1. spinel ZnRh₂O₄: HSE06 computed minimum direct band gap 2.922 eV; vs observed: band gap = 2.2 eV (spinel, approximate value)
2. TaNbO₅ in Pm, uniaxially strained by +2% along [100], zero transverse strain: HSE06@PBE computed minimum direct band gap 4.456 eV
3. ordered Mg₀.₁₂₅Zn₀.₈₇₅O in Amm2: HSE06 computed minimum direct band gap 2.664 eV
4. ordered Hf₀.₂₅Zr₀.₇₅S₂ in P4̄m2: HSE06@PBE computed minimum direct band gap 1.939 eV
5. gamma-P₃N₅ in Imm2: HSE06@PBE computed minimum direct band gap 4.791 eV
6. Föppl-structure LiO, +1.5% (0001) biaxial strain, out-of-plane dimension fixed: GW (G₀W₀@PBE) computed minimum direct band gap 5.344 eV; vs observed: unstrained LiO (P63/mmc): optical gap = 3.0 eV (powder, 295 K, UV/Vis diffuse reflectance)
7. SbNbO₄ in Cmmm: HSE06@PBE computed minimum direct band gap 1.516 eV; vs observed: SbNbO4 (Pna21): band gap = 3.1 eV (powder)
8. MgZnO2 in R3m, +2.4% biaxial strain in the (0001) plane, other dimensions held: RPBE computed minimum direct band gap 1.560 eV; vs observed: MgZnO2 (alloy, P63mc): band gap = 4.5 eV (film)